Calculated properties

tetragonal MgZn2O3 (I4/mmm), pressurized to 3 GPa; GW (G₀W₀@r2SCAN); theoretical smallest direct gap: 4.803 eV; vs experiment: MgZn2O3 (alloy, P63mc): band gap 3.99 eV (film, optical transmission)
cubic CsAg3Br4 (Pm-3m); LDA; V/N: 27.4 Å³ per atom
antiperovskite Co4N, -1% uniaxial deformation along [111]; PBEsol; V/N: 9.9 Å³ per atom
rhombohedral ZnMg3S3Se (R3m), +1% equibiaxial strain in (11-20); sX-LDA; theoretical smallest direct gap: 2.719 eV
Ca4SSe3 (Cmmm), -1.2% biaxial strain in the (001) plane; r2SCAN; longest Ca bond length in the first coordination shell: 2.964 angstrom; out-of-plane strain normal to (001): 0.729 %
Zn2SeTe (Pmc21); Stillinger-Weber (force field); frequency of the lowest Γ-point optical mode (negative values denote imaginary frequencies): 70.10 1/cm
monoclinic ScAlO3 (P2_1/m); AM05 (remark: doubtful); hole effective mass (harmonic mean over directions): 2.244 m_e
monoclinic AlB3N4 (Cm), uniaxial ε_[100] = +1.6%, ε⊥ = 0; HSE06; theoretical smallest direct gap: 4.402 eV
AgPbSeF (P4/nmm), -0.5% biaxial strain in the (001) plane; PBEsol; strain-induced change in total energy: 0.255 meV/atom; average in-plane stress (σxx + σyy)/2 (tensile > 0): -0.421 GPa
Mg4ZnO5 (Immm); DD-PBE0; theoretical smallest direct gap: 6.539 eV
Hf3Zn (P4/mmm); PBEsol (remark: without LO-TO splitting); maximum zone-center phonon frequency (no LO-TO splitting): 170 1/cm
orthorhombic SiO2 (C222_1), +3% uniaxial deformation along [001]; r2SCAN (remark: without LO-TO splitting); maximum zone-center phonon frequency (no LO-TO splitting): 1253 1/cm; vs experiment: unstrained SiO2 (P42/mnm): highest zone-centre phonon 966.2 cm⁻¹ (Raman)
monoclinic AsS2 (C2); LDA (remark: doubtful: it relaxed to a cell whose proportions differ from the given one's by over 8%); theoretical smallest direct gap: 0.933 eV
hexagonal Fe3GaZn2 (P6/mmm), keeping the Fe3GaSn2 lattice; HSE06; net magnetic moment μ: 0.00 μB/atom
trigonal In2Al4P3As3 (P3m1), -2% equibiaxial strain in (0001); HSE06; a: 3.961 angstrom; c: 20.07 angstrom; ρ: 3.991 g/cc; mean nearest-neighbour (NN) spacing: 2.421 angstrom; shortest Al nearest-neighbour distance: 2.354 angstrom; longest Al bond length in the first coordination shell: 2.456 angstrom
rhombohedral LiIrSe2 (R-3m), -1.5% equibiaxial strain in (11-20); GLLB-SC; theoretical smallest direct gap: 1.530 eV
tetragonal Na2InGaS4 (I-4); evGW@r2SCAN; theoretical bandgap energy: 4.42 eV
rhombohedral Sc2ZnGeO6 (R-3); SevenNet-0 (machine-learned potential) (remark: without LO-TO splitting); maximum zone-center phonon frequency (no LO-TO splitting): 652 1/cm
triclinic SeTe2 (P1), +1% equibiaxial strain in (001); HSE06+D3; a: 4.566 angstrom; unit-cell edge length b: 7.177 angstrom; c: 7.102 angstrom; ρ: 5.562 g/cc; mean nearest-neighbour (NN) spacing: 2.613 angstrom; shortest Se nearest-neighbour distance: 2.576 angstrom
MgZnO2 (P-3m1), +0.5% uniaxial strain along [0001]; PET-OMat-S (machine-learned potential); V/N: 10.0 Å³ per atom
TaIr (P4/mmm); HSEsol; V/N: 15.4 Å³ per atom; vs experiment: TaIr (Pmma): volume 15.47 Å³/atom (diffraction)
monoclinic Li2HgSnSeTe3 (Cm); MACE-MPA-0 (machine-learned potential); bulk modulus: 23 GPa
trigonal Nb3Co2Cu (P-3m1); HISS; electronic DOS in a window of about ±0.2 eV centered on the Fermi energy: 0.490 states/eV per atom
monoclinic LuBiO4 (P2/c); PBEsol; frequency of the lowest Γ-point optical mode (negative values denote imaginary frequencies): 39.20 1/cm